Calculated properties

PbSi5C4Ge2 (space group P3m1) by r2SCAN meta-GGA => formation energy 0.42 eV/atom
Ba3Al4O9 (barium aluminum oxide) (space group R-3m, rhombohedral) by DFT (PBEsol) => formation energy -2.88 eV/atom
CaC6 (calcium carbide) (space group R-3m, rhombohedral) by DFT (PBEsol) => formation energy -0.11 eV/atom
ZrHfNiSi3 (zirconium hafnium nickel silicide) (space group Amm2, orthorhombic) by DFT (PBEsol) => formation energy -0.58 eV/atom
CsLiMgS2 (cesium lithium magnesium sulfide) (space group C2/m, monoclinic) by PBEsol+D3(BJ) (remark: doubtful: it includes the strain energy of another functional's geometry) => formation energy -1.50 eV/atom
Sr3Mg2CoO6 (space group C2) by SCAN+rVV10 (remark: doubtful: it includes the strain energy of another functional's geometry) => formation energy -2.69 eV/atom
RbICl2 (rubidium dichloroiodide) (space group P63/mmc, hexagonal) by DFT (PBEsol) => formation energy -1.21 eV/atom [measured: RbICl2 (Pnma): formation enthalpy = -491.3 kJ/mol (powder, reaction calorimetry with aqueous silver nitrate)]
Mo2Cu3Ag3 intermetallic (space group Amm2, orthorhombic) by r2SCAN meta-GGA => formation energy 0.64 eV/atom
CdS3SeZn3 (space group P3m1, trigonal) by DFT (PBEsol) => formation energy -0.72 eV/atom
Y2NiZnSi2 (space group Pmm2) by AM05 => formation energy -0.76 eV/atom
ScMnPb intermetallic (space group P63/mmc, hexagonal) by r2SCAN meta-GGA => formation energy -0.25 eV/atom
ZnGeO3 (zinc metagermanate) (space group C2/m, monoclinic) by DFT-LDA (remark: doubtful: it includes the strain energy of another functional's geometry) => formation energy -1.90 eV/atom
AgFLi2O4S (space group P-42m, tetragonal) by SevenNet-l3i5 (machine-learned potential) => formation energy -1.62 eV/atom
CdAgPt2In2 intermetallic (space group P-4m2, tetragonal) by BEEF-vdW => formation energy -0.25 eV/atom
KLuO2 (space group P63/mmc) by WC (remark: doubtful: it includes the strain energy of another functional's geometry) => formation energy -2.95 eV/atom
SrGe4Se2S3 (space group Immm) by vdW-DF2 => formation energy -0.69 eV/atom